## MnAuAg (I4mm), (110) surface, 9.4 Å film
r2SCAN meta-GGA results
work function Φ: 4.43 eV

## (110) tetragonal Fe5GaAl4 surface (P4/mmm), t_film = 8.1 Å
HSE06 hybrid DFT results
remark: doubtful: it includes the strain energy of another functional's geometry
γ_surf: 0.55 J/m^2

## tetragonal HfIrAl5 (P4/mmm), neutral hafnium antisite on the iridium site (Hf(Ir)), 56-atom supercell
DFT (PBEsol) results
density of states N(E) averaged over approximately E_F ± 0.4 eV: 0.383 states/eV per atom

## trigonal Ba2MgSn6 (P-3m1)
r2SCAN+rVV10+SOC results
remark: doubtful
density of states N(E) averaged over approximately E_F ± 0.2 eV: 0.423 states/eV per atom

## Sr2CN2F2 (P-3m1)
DFT-LDA results
calculated band gap: 3.46 eV

## (100) tetragonal FeCuAl surface (P4/nmm), t_film = 5.8 Å
DFT (PBEsol) results
density of states N(E) averaged over approximately E_F ± 0.2 eV: 0.643 states/eV per atom
spin polarisation in the vicinity of the Fermi level: -42.33 %
largest on-site spin moment: 2.717 Bohr magnetons

## (001) orthorhombic MoRh2 surface (Pnma), t_film = 12.3 Å
r2SCAN+SOC results
work function Φ: 4.28 eV

## tetragonal ZrPt6Cu (P4/mmm), neutral copper antisite on the platinum site (Cu(Pt)) (next to 4 Cu and 8 Pt), 32-atom simulation cell, with respect to the elemental phases
r2SCAN meta-GGA results
defect formation energy: 0.11 eV

## orthorhombic In7GaP8 (Fmm2), neutral phosphorus antisite on the indium site (P(In)) (site 2 of 3), 32-atom supercell
r2SCAN meta-GGA results
mean outward relaxation of the nearest neighbours around the defect: -0.099 Å
maximum host-atom displacement: 0.202 Å

## PtTeCl2, neutral platinum vacancy defect (Vac(Pt)) in a sheet, 32-atom supercell
SOGGA results
remark: doubtful
E_vac − E_CBM: 5.46 eV

## tetragonal BaPd4Bi2 (P4_2/mnm), cadmium on the bismuth site (Cd(Bi)), 1 in every 8 substituted
DFT (PBEsol) results
energy of substitution: 0.27 eV

## tetragonal LaZn2Al2 (I4/mmm)
r2SCAN meta-GGA results
unit cell dimension a: 4.246 Å
cell length c: 10.96 Å
observed: a = 4.292, c = 11.015 Å (diffraction)